ZnTiN2 (zinc titanium nitride) [P3m1, no. 156]
functional: DFT-PBEsol
shear modulus: 58 GPa
Young's modulus: 160 GPa

YAuO2 [R-3m]
functional: DFT-r2SCAN
computed least direct gap: 3.02 eV

spinel MnCr2S4 [Fd-3m]
functional: DFT-HSE06
computed least direct gap: 2.58 eV

PF3 [P213]
functional: DFT-r2SCAN
formation energy: -2.5 eV per atom

Sn3GeS4 [R3, no. 146]
functional: r2SCANh
static dielectric constant: 17

Cu2Re3O9 (copper rhenium oxide) [P6/mmm, no. 191]
functional: DFT-r2SCAN
least plasma energy over polarisations: 1.48 eV
ratio of the second-greatest to the greatest of the three principal plasma energies: 1
share of sunlight that a flat surface absorbs: 52 %
transmittance of daylight through a film 10 nm thick: 58 %
plasmonic quality −ε1/ε2 at 633 nm: 0.33
reflectance at 633 nm: 48 %

La3Al5O12 garnet, temperature: 600
functional: Boltzmann equation in PET-MAD, on a structure that the potential relaxed and DFT didn't
share of the lattice thermal conductivity that is tunnelling between modes at 600 K by the Boltzmann equation in a learned potential: 27.24 %
share of the heat-carrying phonons' scattering that is by four-phonon collisions at 600 K by the Boltzmann equation in a learned potential: 4.6 %
free path beyond which half of the heat is carried at 600 K by the Boltzmann equation in a learned potential: 73.5 nm
lattice thermal conductivity along a at 600 K by the Boltzmann equation in a learned potential: 4.12 W/(m K)
lattice thermal conductivity along b at 600 K by the Boltzmann equation in a learned potential: 4.12 W/(m K)
lattice thermal conductivity along c at 600 K by the Boltzmann equation in a learned potential: 4.12 W/(m K)

MgCdSn2P4 (magnesium cadmium tin phosphide) [I-4, no. 82], (103) surface
functional: r2SCAN+rVV10
remark: may be polar
surface energy: 1.0 J/m²

GaSnSbO6 [P4_2nm, no. 102], temperature: 300, bands: hse06, carriers: electrons, doping: 19
functional: phonons at Γ and the response to a field (r2SCAN)
static permittivity, as AMSET was given it: 11.7
polar phonon's effective energy: 69 meV

Cu3SiH [Pm-3m, no. 221]
functional: DFT-PBEsol
shear modulus: 39 GPa
Young's modulus: 109 GPa

Ba3Al2Sb4 (barium aluminum antimonide) [Pnnm, no. 58]
functional: DFT-HSE06
volume: 37 Å³ per atom

CdBe5Se6 (cadmium beryllium selenide) [R3, no. 146]
functional: DFT-HSE06
computed band gap: 3.9 eV

BeGeP2 [I-42d, no. 122]
functional: DFT-r2SCAN
density: 3.41 g/cm³
energy above competing phases: -41 meV/atom
cohesive energy: 3.95 eV/atom

zinc-blende InP [F-43m, no. 216]
functional: DFT-r2SCAN
electronic permittivity by r2SCAN: 9.62
measured: electronic permittivity 9.52 (300 K)

WSi2 (tungsten silicide) [C222, no. 21]
functional: DFT-PBEsol
shear modulus: 188 GPa
Young's modulus: 445 GPa
measured: WSi2 (I4/mmm): shear modulus 204 GPa; WSi2 (tetragonal, I4/mmm): Young's modulus 438 GPa

CsInTe2 [I-42d]
functional: r2SCAN+rVV10
bulk modulus: 18 GPa